Within HSE06, the V_Bi⁰ defect in Ga₂BiSbO₈ (Cmmm, no. 65) (48 atoms per supercell) (remark: doubtful: the result may have an error that comes from the set-up or the analysis) is found to have a calculated maximum gap around the Fermi energy of 0.685 eV.
Within r2SCAN, the Sb_Se defect in HfSeH₂ (R3m, no. 160) (substitution level 1/16) is found to have a calculated maximum gap around the Fermi energy of 0.662 eV and a calculated highest occupied to lowest unoccupied eigenvalue gap of 0.000 eV.
The V_Al⁰ defect (next to 4 P) in InAl₃P₂As₂ (P4̄m2, no. 115) (32 atoms per supercell) was studied in r2SCAN, where its calculated maximum gap around the Fermi energy equals 1.587 eV and its calculated highest occupied to lowest unoccupied eigenvalue gap equals 0.000 eV.
Within PBEsol, the Hᵢ⁰ defect in GaAl₅P₃As₃ (Pm, no. 6) (24 atoms per supercell) is found to have a calculated maximum gap around the Fermi energy of 0.841 eV and a calculated highest occupied to lowest unoccupied eigenvalue gap of 0.000 eV.
Within HSE06, Ru₁₅SSi₁₆ (R3, no. 146) is found to have a calculated maximum gap around the Fermi energy of 0.555 eV and a calculated highest occupied to lowest unoccupied eigenvalue gap of 0.000 eV.
Within r2SCAN, the Hg_Zn defect in MgCd₂Zn₂O₅ (I4̄m2, no. 119) (substitution level 1/10) is found to have a calculated maximum gap around the Fermi energy of 0.657 eV and a calculated highest occupied to lowest unoccupied eigenvalue gap of 0.657 eV.
Measurements on WS2 (P63/mmc) find a band gap of 1.35 eV (2H). Within rVV10+SOC, hexagonal WS₂ is found to have a calculated maximum gap around the Fermi energy of 0.904 eV and a calculated highest occupied to lowest unoccupied eigenvalue gap of 0.904 eV.
CdAl4P4Se (R3m) was studied in HSE06, where its calculated maximum gap around the Fermi energy equals 2.269 eV and its calculated highest occupied to lowest unoccupied eigenvalue gap equals 2.269 eV.